DFT results

Experimentally, unstrained GdTaO4 (P2/c) has a volume of 12.61 Å³/atom (diffraction). PBEsol gives GdTaO4 [P2/c] (+2% biaxial strain in the (001) plane) a cell volume per atom of 12.8 A^3/atom.
LDA predicts that Ag1 K2 O4 Sb1 [I-4, no. 82] (-2% biaxial strain in the (001) plane) has a cell volume per atom of 17.0 A^3/atom.
SevenNet-l3i5+D3(BJ) (machine-learned potential) predicts that Cu2InBSe4 [I-4] has a bulk modulus of 70 GPa.
GFN1-xTB (tight binding) predicts that TiSi4C5 [I-4] has a cell volume per atom of 11.3 A^3/atom.
r2SCAN predicts that Au1 Cd1 Na1 S2 Se2 Si1 [P1, no. 1] (remark: without LO-TO splitting) has a highest-frequency Γ mode without LO–TO splitting of 538 cm-1.
HSE06 predicts that Ag1 In1 Mg1 Pt1 [F-43m, no. 216] has a second-order elastic constant C44 of 64.11 GPa and a Poisson's ratio (Voigt–Reuss–Hill average) of 0.362.
PET-OMAD-S (machine-learned potential) gives Cd1 Cu2 Se2 Sn1 Te2 [Fmm2, no. 42] a cell volume per atom of 26.7 A^3/atom.
PET-OMAD-S (machine-learned potential) predicts that Be2 Pb3 S5 [R-3m, no. 166] (remark: without LO-TO splitting) has a highest-frequency Γ mode without LO–TO splitting of 393 cm-1.
LDA predicts that SrCaAg2Cu2Si4 [C222] has a ΔEf of -0.38 eV per atom.
In experiments on TiB2 (P6/mmm), the resistivity is 6.7 μΩ cm (single crystal, 298 K, 16.5 and 90 deg orientation to growth axis) and the resistivity is 6.5 μΩ cm (single crystal, along c, 293 K). r2SCAN predicts that AlB2-type titanium diboride (remark: doubtful: two programs disagree under PBEsol) has a basal-plane ρe-ph at 300 K of 6.274 uOhm cm and a c-axis ρe-ph at 300 K of 7.923 uOhm cm.
r²SCAN+D3(BJ) gives Cd3 Se2 Te3 Zn2 [R3m, no. 160] (-1.5% biaxial strain in the (0001) plane) an E(ε) − E(0) of 3.787 meV per atom and a mean in-plane stress σ∥ (positive = tensile) of -1.397 GPa.
HSE03 gives Ag3 Al2 Au3 Ga1 Y3 [Imm2, no. 44] (+3.6% uniaxial strain along [001]) a cell volume per atom of 19.9 A^3/atom.